crystal; symmetry; case; theory; remark; result; measured
gallium(III) phosphate; I-4; -; HSE06@PBE; -; computed bandgap energy 6.55 eV; GaPO4 (P3121): band gap 7.1 eV
beta-H₂CoO₂; -; -; r2SCAN+rVV10; -; "cell parameter a 3.120 Å; c-axis length 4.512 Å; ρ_calc 4.058 g cm⁻³; mean nearest-neighbor separation 1.192 Å; minimum first-shell coordination distance d_min of O 0.968 Å; longest O bond length in the first coordination shell 0.968 Å"; a = 3.178, c = 4.642 Å (293 K, neutron powder diffraction), density 3.81 g/cm³ (β, C6 type)
wurtzite boron monophosphide; -; uniaxially strained by -1.5% along [11-20]; GW (G0W0@PBE); -; computed bandgap energy 1.57 eV; unstrained BP (F-43m): band gap 2.1 eV
Hf₃ZrS₈; P2/m; -; PBE+D3(BJ); -; "ρ_calc 5.645 g cm⁻³; mean nearest-neighbor separation 2.542 Å; cell parameter a 6.256 Å; unit-cell edge length b 3.613 Å; c-axis length 11.49 Å; ∠(a, c) of the conventional cell 90.00 deg"; -
orthorhombic zinc silicon nitride; Pna2₁; -; GGA-PBE; -; electron effective mass 0.33 mₑ; -
TiMoN₂; P-3m1; -; PET-OMat-S (machine-learned potential); -; lowest optical phonon frequency at Γ (imaginary shown as negative) 191.8 cm⁻¹; -
Ca3ZnCu2O6; P2/m; -; SevenNet-0 (machine-learned potential); -; E_form -1.89 eV atom⁻¹; -
Ni₃Zn₃Pb₂; Pmm2; -; vdW-DF-cx; -; cell volume per atom 16.2 Å3/atom; -
Cu₂FeGeS₄; I-42m; uniaxially strained by -1.6% along [001]; GGA-PBE; not the ground state; cell volume per atom 18.7 Å3/atom; unstrained Cu2FeGeS4 (I-42m): volume 18.63 Å³/atom (diffraction)
Ta2NbN3; Imm2; +1.2% biaxial strain in the (001) plane; GGA-PBEsol; -; "density of electronic states g(E) within roughly 0.4 eV on either side of the Fermi level 0.125 states/eV per atom; strain-induced change in total energy 6.159 meV/atom; mean in-plane stress σ∥ (positive = tensile) 7.353 GPa"; -
RhNiAl₂; P4/mmm; at a pressure of 6 GPa; MACE-MPA-0 (machine-learned potential); -; cell volume per atom 12.4 Å3/atom; -
La₃Ni₄Si₄; Immm; (001) biaxial strain, ε = +1%; GGA-PBE; -; density of electronic states g(E) within roughly 0.4 eV on either side of the Fermi level 0.786 states/eV per atom; -
ZrMo2N3; P6322; +2.4% biaxial strain in the (11-20) plane, other dimensions held; PET-OMat-S (machine-learned potential); -; "strain-induced change in total energy 26.10 meV/atom; mean in-plane stress σ∥ (positive = tensile) 15.04 GPa"; -
Al₄PAs₃; R3m; -; optB88-vdW; -; computed lowest direct band-gap energy E_dir 2.235 eV; -
AuAg₂; I4/mmm; with the lattice vectors of AuCu₂; GGA-PBEsol; -; "density of electronic states g(E) within roughly 0.2 eV on either side of the Fermi level 0.226 states/eV per atom; average vF 13.62 10⁵ m/s"; -
B2 MgSc; Pm-3m; -; WC; -; density of electronic states g(E) within roughly 0.4 eV on either side of the Fermi level 1.136 states/eV per atom; -
ZrAlB₄; Pmmm; -; PET-MAD-S 1.6 (machine-learned potential); -; E_form -0.49 eV atom⁻¹; -
K₂CdZnBi₂; P-6m2; -; r²SCAN; doubtful; "VRH shear modulus G 13.55 GPa; Young's modulus (Voigt–Reuss–Hill average) 33.51 GPa; elastic stiffness coefficient c11 63.56 GPa; elastic stiffness coefficient c12 27.35 GPa; elastic stiffness coefficient c13 6.17 GPa; elastic stiffness coefficient c33 21.15 GPa"; -
InGaAl₂P₄; Cm; -; GGA-PBEsol; -; "ρ_calc 3.500 g cm⁻³; mean nearest-neighbor separation 2.376 Å; cell parameter a 13.02 Å; unit-cell edge length b 3.930 Å; c-axis length 6.823 Å; ∠(a, c) of the conventional cell 99.95 deg"; -
β-carborundum; -; (111) biaxial strain, ε = +2%; rSCAN; -; cell volume per atom 10.7 Å3/atom; unstrained SiC (F-43m): volume 10.35 Å³/atom (diffraction)
Pt₂ZrTiS₈; -; sheet, with the lattice vectors of Hf₂ZrTiS₈; HSEsol; -; computed bandgap energy 1.58 eV; -
Sr₂HfTiO₆; I4/m; (001) biaxial strain, ε = -1.5%; SevenNet-l3i5+D3(BJ) (machine-learned potential); -; cell volume per atom 12.6 Å3/atom; -
beta-gallia; -; -; GGA-PBEsol; -; cell volume per atom 10.6 Å3/atom; volume 10.44 Å³/atom (273 K, diffraction)
BaPI; Cc; (100) biaxial strain, ε = +1.2%; GGA-PBEsol; -; cell volume per atom 35.2 Å3/atom; -
Sc₃AlGaN₅; Imm2; (010) biaxial strain, ε = +2.25%; GGA-PBE; -; lowest optical phonon frequency at Γ (imaginary shown as negative) 90.24 cm⁻¹; -
Mg₂CdWO₆; Imm2; -; r²SCAN; -; computed bandgap energy 2.17 eV; -
C15 ZrZn2; Fd-3m; -; r²SCAN; -; E_form -0.33 eV atom⁻¹; formation enthalpy -148 kJ/mol (298 K)
NiAs-type chromium(II) telluride; P6₃/mmc; spin polarization neglected; GGA-PBE; -; "cell parameter a 4.215 Å; c-axis length 4.861 Å; ρ_calc 7.976 g cm⁻³; mean nearest-neighbor separation 2.575 Å"; CrTe (NiAs type (B8), P63/mmc): a = 3.98, c = 6.21 Å
niobium(IV) oxide; I4₁/amd; uniaxially strained by -0.5% along [110]; GGA-PBEsol; -; cell volume per atom 11.6 Å3/atom; unstrained NbO2 (I41/a): volume 11.59 Å³/atom (diffraction)
Nb₂AsP; Imm2; -; GGA-PBE; -; "cell parameter a 3.385 Å; unit-cell edge length b 3.433 Å; c-axis length 11.60 Å; ρ_calc 7.186 g cm⁻³; mean nearest-neighbor separation 2.567 Å; minimum first-shell coordination distance d_min of As 2.614 Å"; -
osmium diselenide; Pa-3; -; LAK; -; cell volume per atom 18.4 Å3/atom; volume 17.52 Å³/atom (diffraction)
ScGaO₃; R3c; with the lattice vectors of ScAlO₃; GGA-PBE; doubtful; electron effective mass 0.57 mₑ; -